{"formula": "ZnIn5", "sg": "Cmmm, orthorhombic", "xc": "DFT-PBEsol", "average volume per atom [Å³ per atom]": 23.8}
{"formula": "ScFeO3", "sg": "P4mm, tetragonal", "xc": "r²SCAN+rVV10", "average volume per atom [Å³ per atom]": 11.9}
{"formula": "PtNi", "sg": "Pmmn, orthorhombic", "case": "-1% strain applied along the [001] axis", "xc": "EAM (force field)", "average volume per atom [Å³ per atom]": 12.7}
{"formula": "In3GaP4O16", "sg": "C2, monoclinic", "xc": "DFT-HSE06", "average volume per atom [Å³ per atom]": 9.4}
{"formula": "Pb2CoPO6", "sg": "Fm-3m, cubic", "xc": "DFT (LDA)", "average volume per atom [Å³ per atom]": 10.5}
{"formula": "ScNi4Zn", "sg": "F-43m, cubic", "case": "(001) biaxial strain, ε = -0.75%", "xc": "DFT-PBEsol", "average volume per atom [Å³ per atom]": 12.2}
{"formula": "A15 V3Al", "case": "(001) biaxial strain, ε = +1.5%", "xc": "DFT-r2SCAN", "average volume per atom [Å³ per atom]": 13.8}
{"formula": "Sr2Ca2Sb2Se", "sg": "I4/mmm, tetragonal", "xc": "BEEF-vdW", "average volume per atom [Å³ per atom]": 35.9}
{"formula": "Zn4P6N12S", "sg": "I-43m", "xc": "DFT-r2SCAN", "average volume per atom [Å³ per atom]": 11.8}
{"formula": "Cd2SeO", "sg": "P-4m2, tetragonal", "xc": "DFT-HSE06", "average volume per atom [Å³ per atom]": 21.4}
{"formula": "C8H7NO2", "sg": "P21", "experiment": "volume 9.86 Å³/atom (110 K, diffraction)", "xc": "r²SCAN+D3(BJ)", "average volume per atom [Å³ per atom]": 9.4}
{"formula": "C6H7N3O3", "sg": "P21/c, monoclinic", "case": "(001) biaxial strain, ε = -0.8%", "experiment": "unstrained C6H7N3O3 (P21/c): volume 9.12 Å³/atom (100 K, diffraction)", "xc": "rVV10", "average volume per atom [Å³ per atom]": 8.9}
{"formula": "IrGe", "sg": "Pnma", "experiment": "volume 15.37 Å³/atom (diffraction)", "xc": "PET-MAD-S 1.6 (machine-learned potential)", "average volume per atom [Å³ per atom]": 15.7}
{"formula": "Te2O3F2", "sg": "P-1, triclinic", "xc": "rev-vdW-DF2", "average volume per atom [Å³ per atom]": 14.2}
{"formula": "Pd3Ni3GeSi5", "sg": "P4mm", "case": "-3.6% uniaxial strain along [110]", "xc": "SevenNet-l3i5 (machine-learned potential)", "remark": "doubtful: it relaxed to a cell whose proportions differ from the given one's by over 8%", "average volume per atom [Å³ per atom]": 13.0}
{"formula": "Sr2ZnF6", "sg": "I4/mmm, tetragonal", "xc": "DFT-PBEsol", "average volume per atom [Å³ per atom]": 13.6}